First-principles data

Crystal & Space group & System & Functional & Remark & Result & expt. \\
\hline
In2Ge & Fm-3m & - & DFT-LDA & doubtful & density of states N(E) averaged over approximately E$_{F}$ ± 0.2 eV 0.242 states/eV per atom & - \\
hafnium tantalum germanide (HfTaGe) & P4/nmm & - & r²SCAN & - & reflectivity R(λ = 589 nm) 51.45 %; RI at 589 nm 3.281; RI at 193 nm 2.211; optical constant k at λ = 193 nm 2.305 & - \\
CeFe2Mg3 & P6/mmm & on the lattice of CeFe2Al3 & r²SCAN+SOC & doubtful & magnetic moment 0.01 μB per atom & - \\
Ba$_{3}$AsClBr$_{2}$ & P4/mmm & - & r²SCAN & - & density 4.004 g/cm^3; average nearest-neighbor distance 3.265 Å; cell length a 6.530 Å; lattice parameter c 6.636 Å; average Ba-site bond length (6 nearest neighbors) 3.283 Å & - \\
intermetallic Co$_{2}$NiPd & P2$_{1}$/m & - & PET-OMat-S (machine-learned potential) & - & V/N 12.1 Å^3/atom & - \\
AsTe & Fm-3m & -1% uniaxial strain along [001] & r²SCAN+D3(BJ) & - & V/N 25.0 Å^3/atom & - \\
KLi2LaBr6 & R3 & - & r²SCAN & - & formation energy from the elements -2.10 eV atom⁻¹ & - \\
intermetallic CoNi$_{2}$Zn & P4/mmm & - & GGA-PBEsol & - & formation energy from the elements -0.10 eV atom⁻¹ & - \\
titanium cobalt silicide (Ti$_{2}$CoSi$_{2}$) & P4/mbm & - & GGA-PBEsol & - & K$_{0}$ 180 GPa & - \\
Ga$_{2}$BaB$_{2}$Se$_{7}$ & R32 & - & WC & - & V/N 32.3 Å^3/atom & - \\
intermetallic MgRh$_{6}$Pt & C2/m & - & PET-OMat-S (machine-learned potential) & - & wavenumber of the lowest-lying optical phonon at the Brillouin zone centre (negative if imaginary) 117.2 cm-1 & - \\
PdN$_{2}$F$_{14}$ & I4/m & biaxial ε$_{∥}$ = +1.5%, (001) plane & HSE06+D3 & - & computed minimum vertical band gap 4.747 eV; strain-induced change in total energy -0.017 meV atom⁻¹; average in-plane stress (tensile positive) 0.328 GPa & - \\
intermetallic AgPt$_{7}$ & R-3m & - & GGA-PBEsol & - & density of states N(E) averaged over approximately E$_{F}$ ± 0.2 eV 1.546 states/eV per atom & - \\
BaSr2SnO & P4/mmm & - & MACE-MPA-0+D3(BJ) (machine-learned potential) & without LO-TO splitting & maximum zone-center phonon frequency (no LO-TO splitting) 208 cm-1 & - \\
Na2HgBr4 & Cmmm & - & HSE & - & computed bandgap 2.99 eV & - \\
ReSeTe & P63mc & - & r²SCAN & doubtful: it includes the strain energy of another functional's geometry & formation energy from the elements 0.04 eV atom⁻¹ & - \\
CaCu5-type lanthanum pentanickel & P6/mmm & - & r²SCAN & - & density of states N(E) averaged over approximately E$_{F}$ ± 0.2 eV 0.700 states/eV per atom; near-E$_{F}$ spin polarization -56.59 %; largest atomic spin magnetic moment 0.483 μB & - \\
intermetallic IrAgCuAl$_{5}$ & P3m1 & - & MACE-MPA-0 (machine-learned potential) & without LO-TO splitting & maximum zone-center phonon frequency (no LO-TO splitting) 331 cm-1 & - \\
V6SnPb & Pm-3 & - & DFT-LDA & - & formation energy from the elements 0.05 eV atom⁻¹ & - \\
intermetallic AgCo$_{2}$Sn$_{4}$ & R-3m & - & r²SCAN & - & density 8.495 g/cm^3; average nearest-neighbor distance 2.619 Å; cell length a 4.174 Å; lattice parameter c 27.22 Å; average Co-site bond length (8 nearest neighbors) 2.636 Å & - \\
hafnium zirconium titanium nitride (Hf$_{2}$ZrTiN$_{4}$) & C2/m & - & r²SCAN & - & cell length a 10.49 Å; cell parameter along the b axis 3.170 Å; lattice parameter c 5.491 Å; density 10.20 g/cm^3; average nearest-neighbor distance 2.204 Å; β angle of the conventional unit cell 99.96 ° & - \\
MnFeRhGe & F-43m & - & HISS & doubtful: the run may have ended in a false, metastable or unconverged electronic or spin state & density of states N(E) averaged over approximately E$_{F}$ ± 0.2 eV 0.426 states/eV per atom; near-E$_{F}$ spin polarization -39.51 %; largest atomic spin magnetic moment 3.957 μB & - \\
B2 YbZn & Pm-3m & - & DFT-LDA & doubtful: the average over energy may be far from the value at the Fermi level itself, and can even change the other way & density of states N(E) averaged over approximately E$_{F}$ ± 0.2 eV 1.267 states/eV per atom & - \\
Li2SiO3 & Cmc21 & +3.6% uniaxial strain along [010] & GGA-PBEsol & - & distance from oxygen to the furthest atom in its first coordination sphere 1.696 Å; mean transverse normal strain -0.834 % & - \\
intermetallic LaIr$_{3}$Ni$_{2}$ & P6/mmm & - & MACE-MPA-0 (machine-learned potential) & - & isotropic shear modulus μ (Hill approximation) 76.61 GPa; Hill-averaged Young's modulus 201.7 GPa; elastic constant C$_{11}$ 268.0 GPa; elastic constant C$_{12}$ 136.9 GPa; elastic constant C$_{13}$ 130.7 GPa; elastic constant C$_{33}$ 321.1 GPa & - \\
W2CrMo & P4/mmm & - & DFT-LDA & doubtful: it includes the strain energy of another functional's geometry & formation energy from the elements 0.07 eV atom⁻¹ & - \\
As$_{2}$Te$_{3}$ (arsenic(III) telluride) & C2/m & - & r²SCAN+D3(BJ) & doubtful: a label or description may not fit the structure that was computed & K$_{0}$ 35 GPa & As2Te3 (R-3m): bulk modulus = 37 GPa (295 K, synchrotron powder XRD in a diamond anvil cell) \\
ZnTiN2 & I-42d & - & GGA-PBEsol & - & Debye temperature from elastic constants 501.4 K & - \\
intermetallic In$_{6}$Rh$_{2}$Pt & P-3m1 & - & GGA-PBEsol & - & V/N 20.8 Å^3/atom & - \\
intermetallic Hf$_{4}$Fe$_{3}$Zn & P4/mmm & - & HSE & - & formation energy from the elements 0.04 eV atom⁻¹ & - \\
intermetallic ZrIr$_{2}$Co & P4/mmm & biaxial ε$_{∥}$ = -1.2%, (100) plane & DFT-LDA & - & mean Fermi velocity ⟨v$_{F}$⟩ 3.825 10⁵ m/s; strain-induced change in total energy 5.513 meV atom⁻¹; average in-plane stress (tensile positive) -5.362 GPa & - \\
aluminum gallium oxide (AlGaO$_{3}$) & R3c & - & DFT-LDA & - & computed minimum vertical band gap 4.059 eV & AlGaO3 (alloy, R-3c): band gap = 6.45 eV (film, XPS energy-loss onset) \\